DFT results

1. Ti2SnPtSe8 (C2/m), sheet, 2 layers: HISS calculated band gap 0.90 eV
2. BaSrMgH6 (P3m1): hybrid DFT (HSE06) calculated band gap 3.83 eV
3. VW2GeSi5 (I4mm), (110) surface, 4.5 Å film: hybrid DFT (HSE06) calculated band gap 0.00 eV
4. cubic CdPo (F-43m, No. 216), (110) surface, 11.8 Å film: hybrid DFT (HSE06) calculated band gap 1.17 eV
5. monoclinic Ag2YLaCa2Te6 (C2/m, No. 12): LAK calculated band gap 1.28 eV
6. InZnAu4Sr, thin (100)-oriented layer, about 7 Å thick, with Pt for the outermost Au: hybrid DFT (HSE06) calculated band gap 0.00 eV
7. wurtzite CdTe (P63mc): revTPSS calculated band gap 0.93 eV [lab value: CdTe (P63mc): band gap 1.47 eV (film, UV-Vis absorption)]
8. tetragonal Co5GeSi4 (P4/m, No. 83), (110) surface, 4.5 Å film: DFT (r2SCAN) calculated band gap 0.00 eV
9. cubic Al2Nb3C (P4_132, No. 213), (001) surface, 7.1 Å film: hybrid DFT (HSE06) calculated band gap 0.00 eV
10. tetragonal Al5Cu4Rh (P4/m, No. 83), (110) surface, 18.6 Å film: HISS calculated band gap 0.00 eV
11. tetragonal BiMgRb (P4/nmm, No. 129), (100) surface, 9.9 Å film: revTPSS calculated band gap 0.59 eV
12. monoclinic IrY2Ge (P2_1/m, No. 11), (010) surface, 8.2 Å film: hybrid DFT (HSE06) calculated band gap 0.00 eV